When NbSnO₄ (Cmmm) is calculated with SevenNet-0 (machine-learned potential), the mean atomic volume is 12 Å³ per atom.
When SrZrO₃ (Pm3̄m) (at the lattice parameters of SrTiO₃) is calculated with DFT (LDA), the calculated min. direct gap is 3.299 eV.
When AgV₆O₁₅F (Amm2) is calculated with DFT-r2SCAN, the largest local magnetic moment (spin contribution) is 0.000 μB.
When In₂TeSe (R3m) is calculated with PBE+D3(BJ), the lowest zone-center optical phonon frequency (negative if imaginary) is 35.70 cm-1.
We ran rigid-ion Morse (force field) on Sn₃SiO₈ (C2) and found that its GH is 62.02 GPa, its Hill-averaged Young's modulus is 164.3 GPa, its VRH Poisson's ratio is 0.325, its longitudinal wave speed cL in a polycrystal is 6.452 km s⁻¹, its speed of sound (shear waves, polycrystal) is 3.288 km s⁻¹ and its Debye temperature ΘD from the average sound velocity is 474.5 K.
We ran HSE06@PBE on SnSi₃ (Imm2) and found that its calculated min. direct gap is 0.732 eV.
When HgInGaTe4 (I-4) is calculated with DFT-r2SCAN, the compression modulus is 27 GPa.
When Mo₂S₃Se (P2₁/m) (-1.2% biaxial strain parallel to (001)) is calculated with GLLB-SC, the calculated bandgap is 1.4 eV. As measured, Mo2S3Se (alloy, P63/mmc) has an optical gap of 1.79 eV (1 layer, photoluminescence).
We ran DFT-PBEsol on HfCoSi (F4̄3m) and found that its unit cell dimension a is 5.718 angstrom, its density ρ is 9.431 g cm⁻³, its mean nearest-neighbour (NN) spacing is 2.476 angstrom, its shortest Co–X distance (X in the first shell) is 2.476 angstrom and its d_max from Co to its first coordination shell is 2.476 angstrom.
We ran DFT-r2SCAN on rock-salt LaSb (Fm-3m) and found that its unit cell dimension a is 6.561 angstrom, its density ρ is 6.131 g cm⁻³, its mean nearest-neighbour (NN) spacing is 3.280 angstrom, its shortest La–X distance (X in the first shell) is 3.280 angstrom and its d_max from La to its first coordination shell is 3.280 angstrom. Experiment gives it a = 6.475 Å (diffraction).
When La₄AgAuCu₂Se₈ (P2) (uniaxial [010] strain of -1.5%) is calculated with PET-OMat-S (machine-learned potential), the energy relative to the unstrained structure is 0.580 meV atom⁻¹ and the applied uniaxial stress (σ > 0 for tension) is -0.510 GPa.
We ran DFT-PBE on Li₂Zn₂GaSb (Pm) (-1.2% biaxial strain parallel to (001)) and found that its unit cell dimension a is 7.628 angstrom, its b is 4.360 angstrom, its c is 9.868 angstrom, its density ρ is 5.102 g cm⁻³, its mean nearest-neighbour (NN) spacing is 2.624 angstrom and its shortest Zn–X distance (X in the first shell) is 2.474 angstrom.